DFT results

According to PBE, rock-salt cesium bromide (at a pressure of 2 GPa) has a calculated lowest direct bandgap of 4.607 eV. As measured, CsBr (Pm-3m) at ambient pressure has a band gap of 7.3 eV. At the HSE06@PBE level, B2 rubidium iodide (+1% equibiaxial strain in (001)) shows a calculated lowest direct bandgap of 4.642 eV. In experiments on unstrained RbI (rocksalt, Fm-3m), the band gap is 6.1 eV. According to HSE06@PBE, Dion–Jacobson layered perovskite Nb2LaCsO7 (ε_[100] = +2%, uniaxial) has a calculated lowest direct bandgap of 3.762 eV. At the PBEsol level, cubic PbCs2GeBr6 [Fm-3m] (lattice parameters set to Cs2PbGeCl6 values) (remark: doubtful: the gap is so narrow that the bands may be crossed or inverted) shows a calculated lowest direct bandgap of 0.129 eV.